{"formula": "orthorhombic RbC₈", "sg": "Fddd, #70", "case": "uniaxially strained by -0.75% along [010]", "xc": "GGA-PBE", "E(ε) − E(0) [meV atom⁻¹]": 1.328, "σ_uniaxial (tensile > 0) [GPa]": -4.192}
{"formula": "trigonal Mg₃Cd₃SeTe₅", "sg": "P3m1, #156", "xc": "r2SCAN meta-GGA", "a [Å]": 4.555, "c lattice constant [Å]": 22.27, "mass density [g/cm^3]": 4.677, "mean NN distance [Å]": 2.758, "shortest Cd–neighbor distance in the first coordination shell [Å]": 2.735, "longest center-to-vertex distance in the Cd coordination polyhedron [Å]": 2.844}
{"formula": "monoclinic ordered Ge₀.₅Si₂.₅N₄", "sg": "Pm, #6", "case": "+1.6% biaxial strain parallel to (001)", "xc": "PET-OMat-S (machine-learned potential)", "E(ε) − E(0) [meV atom⁻¹]": 7.218, "avg. in-plane stress (+ = tension) [GPa]": 6.498}
{"formula": "CdI2-type SnSe₂", "xc": "PBE0", "calculated E_gap [eV]": 1.57, "measured": "band gap = 1.0 eV (1T layered hexagonal (trigonal), optical absorption)"}